Simulation summary

tungsten disulphide (P6₃/mmc), freestanding sheet, number of layers: 1 | optB88-vdW | CBM depth below vacuum: 4.00 eV [observed: WS2 (R3m): electron affinity 3.62 eV (film, 1 layer, inverse photoemission with UPS)]
orthorhombic SiSe2 (Ibam), neutral Se vacancy, under +1.5% of biaxial strain in the (100) plane, 36-atom cell, Se-rich | MACE-MPA-0+D3(BJ) (machine-learned potential) | E_f: 2.59 eV
hP12-WB2 (P63/mmc), C substituting for B (site 2 of 3), 1 in 32 | PET-MAD-S 1.6 (machine-learned potential) | substitution energy: 2.68 eV
fluorite-type Al₂Cu(1 1 1) slab, slab thickness = 16.5 Å | EAM (force field) | surface energy per unit area: 1.05 J m⁻²
InGaAl₄N₆ (Cm), S replacing N (S_N) (site 5 of 6), with 16.7% sulfur | PBE+D2 | computed width of the largest electronic gap close to E_F: 1.196 eV | computed energy separation between the highest filled and lowest empty states: 0.000 eV
SrMg2FeH8 (P-3m1) | DFT-PBEsol | formation energy from the elements: -0.53 eV/atom
ScTiN₂ (P3m1) | DFT-PBEsol | density of states N(E) averaged over approximately E_F ± 0.4 eV: 0.272 states/eV per atom
LiAg2 (P-3m1), Ni substituting for Ag, 1 in 18 | DFT-PBE (remark: doubtful) | substitution energy: 0.78 eV